DFT results

## Ni5AuSn2 (space group Amm2), at p = 5 GPa
DFT-PBEsol results
calculated band gap: 0.00 eV

## Ba2LaSbO6 (space group R-3), +2% (0001) biaxial strain
DFT-PBE results
remark: doubtful
hole mass (harmonic mean over directions): 6.660 m_e

## spinel Mg2VO4, spin-unpolarized
PBEsol+U results
remark: doubtful: it includes the strain energy of another functional's geometry
energy relative to the ferromagnetic start: 719.0 meV per V atom

## Cu2CdSnO4 (space group P-3m1), +1.6% (11-20) biaxial strain
DFT (r2SCAN) results
energy relative to the unstrained cell: 4.449 meV/atom
mean in-plane stress, positive in tension: 3.166 GPa

## ScSn2BiO6 (space group Imm2), under biaxial strain of -4.5% in the (001) plane, other dimensions fixed
DFT-PBE results
mean electron effective mass: 0.71 m_e

## Sc6AlN7 (space group C2/m)
DFT-PBEsol results
remark: doubtful: the gap is so narrow that the bands may be crossed or inverted
calculated smallest direct gap: 0.671 eV

## pyrite-type OsS2 (space group Pa-3)
BLYP results
remark: doubtful
density of states within about 0.4 eV of the Fermi level: 0.080 states/eV per atom

## LiMn4O8 (space group R-3m)
PET-OMat-S (machine-learned potential) results
remark: without LO-TO splitting
highest zone-center phonon frequency: 581 cm-1

## 1T-HfSe2
MACE-MPA-0+D3(BJ) (machine-learned potential) results
volume: 23.9 Å³/atom

## diamond (C)
DFT (LDA) results
Poisson's ratio (Hill average): 0.081
Vickers hardness (empirical estimate): 82.29 GPa
longitudinal speed of sound in a polycrystal: 18.17 km/s
transverse speed of sound in a polycrystal: 12.27 km/s
elastic Debye temperature: 2257 K
observed: Poisson's ratio 0.07 (diamond, indenter), Knoop hardness 7000 kgf/mm², or 68.65 GPa (diamond, natural), longitudinal speed of sound 18.1 km/s (diamond, 298 K), transverse speed of sound 12.35 km/s (295 K, Voigt-Reuss-Hill average of measured elastic constants), Debye temperature 2230 K (diamond, low-temperature value)

## CuO, sheet
DFT (r2SCAN) results
work function: 4.99 eV

## Na6ZnSn2 (space group C2/m), +3.6% (010) biaxial strain
DFT-PBE results
density of states within about 0.2 eV of the Fermi level: 0.151 states/eV per atom